{"compound": "chalcopyrite CuBSe2", "space_group": "I-42d", "method": "HLE16", "theoretical E_gap [eV]": 2.44}
{"compound": "Mg2S3Sr", "space_group": "P-3m1", "system": "in the unit cell of CaMg2S3", "method": "PBEsol+D3(BJ)", "theoretical E_gap [eV]": 2.08}
{"compound": "AuLaPdTi2", "space_group": "I4mm", "system": "in the unit cell of LaTi2PdRh", "method": "HSE", "theoretical E_gap [eV]": 0.00}
{"compound": "C2CrMoTaV", "space_group": "P4mm", "method": "vdW-DF3-opt1", "theoretical E_gap [eV]": 0.00}
{"compound": "tetragonal Ge2Mo", "system": "shear strain of +4.5% between the [001] and [100] directions", "method": "WC", "theoretical E_gap [eV]": 0.00, "experiment": "unstrained Ge2Mo (phase not stated): band gap 0 eV (metallic, no gap)"}
{"compound": "Ca2HgPb", "space_group": "Fm-3m", "method": "HSE", "remark": "doubtful: the gap is so narrow that the bands may be crossed or inverted", "theoretical E_gap [eV]": 0.02}
{"compound": "CuCd2GaSe4", "space_group": "I-4", "system": "-2.4% biaxial strain in the (110) plane", "method": "DD-r²SCANH", "theoretical E_gap [eV]": 1.26}
{"compound": "Cd4Mg2SSe4Te", "space_group": "C2/m", "system": "under biaxial strain of -2.25% in the (001) plane", "method": "HSE", "theoretical E_gap [eV]": 0.40}
{"compound": "HfO8TiZr2", "space_group": "I-42m", "system": "under biaxial strain of -1% in the (001) plane", "method": "r²SCAN", "theoretical E_gap [eV]": 3.96}
{"compound": "Be3HgS2Se2", "space_group": "Pmm2", "method": "PBE0", "theoretical E_gap [eV]": 3.11}
{"compound": "chalcopyrite AgInSe2", "method": "HSE", "theoretical E_gap [eV]": 0.87, "experiment": "band gap 1.24 eV (chalcopyrite, direct)"}
{"compound": "Co2NiSn2", "space_group": "P-6m2", "method": "MS2", "remark": "not the ground state", "theoretical E_gap [eV]": 0.00}
{"compound": "Sc2Se2Te", "space_group": "R3m", "method": "HISS", "theoretical E_gap [eV]": 1.31}
{"compound": "SnGe2Si5", "space_group": "P-42m", "system": "-1% uniaxial strain along [001]", "method": "LAK", "theoretical E_gap [eV]": 0.65}
{"compound": "C6MoRuSi4", "space_group": "P3m1", "method": "HSE", "theoretical E_gap [eV]": 0.00}
{"compound": "fluorite CeO2", "system": "+2.4% strain along [110], no Poisson relaxation", "method": "AM05", "theoretical E_gap [eV]": 1.85, "experiment": "unstrained CeO2 (fluorite, Fm-3m): band gap 3.2 eV (single crystal, UV-visible absorption)"}
{"compound": "CsRbNaAlH6", "space_group": "F-43m", "system": "-1% biaxial strain in the (001) plane", "method": "r²SCAN", "theoretical E_gap [eV]": 2.81}
{"compound": "Al2GaIn2N5", "space_group": "I-4m2", "method": "LDA", "theoretical E_gap [eV]": 1.15}
{"compound": "BeZnCd4S6", "space_group": "Cm", "method": "GW (G0W0@r²SCAN)", "theoretical E_gap [eV]": 2.92}
{"compound": "Ta2V", "space_group": "P4/nmm", "system": "on the lattice of Ta2Mo", "method": "GAM", "theoretical E_gap [eV]": 0.00}
{"compound": "HfPtReSe6", "space_group": "P3m1", "system": "in the unit cell of HfZrPtSe6", "method": "HSEsol", "remark": "doubtful: a missing or small moment may come from starting with too little spin, or none", "theoretical E_gap [eV]": 0.00}
{"compound": "Na2SnTe4Zr", "space_group": "P2/m", "method": "OFR2", "theoretical E_gap [eV]": 0.00}
{"compound": "Ni2Pt3Ru", "space_group": "P3m1", "system": "in the unit cell of RuCo3Ni2", "method": "PBEsol+DMFT", "theoretical E_gap [eV]": 0.00}
{"compound": "As5BGa4", "space_group": "R3m", "method": "PBE0", "theoretical E_gap [eV]": 1.30}